First-principles data

Calculations on rhombohedral perovskite lanthanum aluminate (+3% (11-20) biaxial strain) with PBEsol yield a theoretical energy gap of 3.27 eV. When unstrained LaAlO3 (R-3c) is measured, the band gap is 5.6 eV (single crystal, optical measurement).
With PBE, we obtain for HfSnPtSe6 (space group P3m1, #156) (in the unit cell of HfTiPtSe6) a theoretical energy gap of 0.00 eV.
Calculations on Ag5Cu2Sn5 (space group P3m1, #156) with LDA yield a theoretical energy gap of 0.00 eV.
With PBEsol+D3, we obtain for sulfur (S) (space group P3221, #154) ((0001) biaxial strain, ε∥ = +1.5%, ε⊥ = 0) a theoretical energy gap of 1.60 eV. When unstrained S (orthorhombic, Fddd) is measured, the band gap is 2.6 eV.
With PBE, we obtain for Ni3CuBi2 (space group P-6m2) a theoretical energy gap of 0.00 eV.
Calculations on FeCo2Ni (space group Cmmm, #65) (-1.5% (001) biaxial strain) with PBE yield a theoretical energy gap of 0.00 eV.
Calculations on ordered Ga0.75Al0.25As (space group Pmm2, #25) (+2% (100) biaxial strain) with HSE06@PBE yield a theoretical energy gap of 1.18 eV. When Ga0.75Al0.25As (alloy, F-43m) is measured, the band gap is 1.81 eV (film, 300 K, direct, reflectivity).
With PBE, we obtain for Sr2OI2 (space group Ibam, #72) (-0.5% (100) biaxial strain) a theoretical energy gap of 3.31 eV.
Calculations on AuCr2RuO4 (space group C2/m, #12) with HSE06 (remark: not the ground state) yield a theoretical energy gap of 0.00 eV.
Calculations on ordered ZnSe0.5Te0.5 (space group P3m1, #156) with PBEsol0 yield a theoretical energy gap of 2.12 eV. In experiments on ZnSe0.5Te0.5 (alloy, F-43m), the band gap is 2.12 eV.
Calculations on a nanosheet of WMoS3Se (εyy = +1.6%, other strain components zero, y in-plane and ⊥ shortest lattice vector) with PBE0@PBE yield a theoretical energy gap of 2.72 eV.
Calculations on a nanosheet of In2SbF with PBEsol yield a theoretical energy gap of 0.68 eV.